DFT results

RbLi2AcSb2 [C2/m, monoclinic] | DFT-PBEsol | calculated energy band gap: 0.8 eV
Ca2CdAs2(0 1 0) surface [Cmc2_1, orthorhombic], 16.2 Å thick layer | DFT-HSE06 | calculated energy band gap: 1.2 eV [measured: bulk Ca2CdAs2 (Cmc21): band gap 1.0 eV (UV/vis absorption)]
YNi4Ga2Al(10-10) surface [R-3m, rhombohedral], 3.5 Å thick layer | HISS | calculated energy band gap: 0.0 eV
InAlCl6 [C2, monoclinic], two-dimensional structure, N = 3 layers | HSE06+D3 | calculated energy band gap: 5.4 eV
TiMoAg3Al3 [Pmmm, orthorhombic] | DFT-PBEsol | calculated energy band gap: 0.0 eV
MnCoPtGa(1 1 0) surface [F-43m, cubic], 4.2 Å thick layer | DFT-PBEsol | calculated energy band gap: 0.0 eV
MgCN2 (magnesium cyanamide) [P6_3/mmc, hexagonal] | DFT-HSE06 | calculated energy band gap: 5.0 eV
YSiO(11-20) surface [R-3m, rhombohedral], 7.5 Å thick layer | HISS | calculated energy band gap: 0.3 eV
B3AlNP3 [Amm2, orthorhombic] | GW (G0W0 from HSE06) | calculated energy band gap: 1.6 eV
CaCu9Cd2(1 0 0) surface [P4/mbm, tetragonal], 4.1 Å thick layer | r2SCAN+SOC | calculated energy band gap: 0.0 eV
FePtCu(1 0 0) surface [Imm2, orthorhombic], 4.0 Å thick layer | DFT-HSE06 | calculated energy band gap: 0.0 eV
Ca6Pt5Au [Immm], (001) surface, 7.3 Å film | DFT-HSE06 | calculated energy band gap: 0.0 eV
Co2AgAl [P3m1, trigonal] | DFT-r2SCAN | calculated energy band gap: 0.0 eV
YCoRuGe2(1 0 0) surface [I-4m2, tetragonal], 6.1 Å thick layer | DFT-r2SCAN | calculated energy band gap: 0.0 eV
Ba2MgS2I2 [I4/mmm], (100) surface, 7.4 Å film | DFT-HSE06 | calculated energy band gap: 2.6 eV
Li3SbO4 (lithium orthoantimonate) [P2/c, monoclinic] | EV93 | calculated energy band gap: 3.9 eV
La2O [P4/mmm], (110) surface, 12.8 Å film | DFT-HSE06 | calculated energy band gap: 0.0 eV
Zr3FeN [Cmcm, orthorhombic] | PBEsol+DMFT | calculated energy band gap: 0.0 eV
MgCdTe2(0 1 0) surface [C2/m, monoclinic], 4.2 Å thick layer | DFT-r2SCAN | calculated energy band gap: 1.4 eV
BaH2TeO2F4(1 0 0) surface [Pmn2_1, orthorhombic], 8.2 Å thick layer | DFT-HSE06 | calculated energy band gap: 6.4 eV [measured: bulk BaH2TeO2F4 (Pmn21): optical gap 5.9 eV]
Cu2AlTeSe2(1 0 0) surface [Cmc2_1, orthorhombic], 17.7 Å thick layer | DFT-PBEsol | calculated energy band gap: 0.0 eV
Cu2In2SiGeSe8 [C2, monoclinic] | DFT-PBEsol | calculated energy band gap: 0.8 eV
NbW2Mo4(1 0 0) surface [I4mm, tetragonal], 7.9 Å thick layer | DFT-HSE06 | calculated energy band gap: 0.0 eV
MgPd8(1 0 0) surface [I4/mmm, tetragonal], 4.1 Å thick layer | DFT-PBEsol | calculated energy band gap: 0.0 eV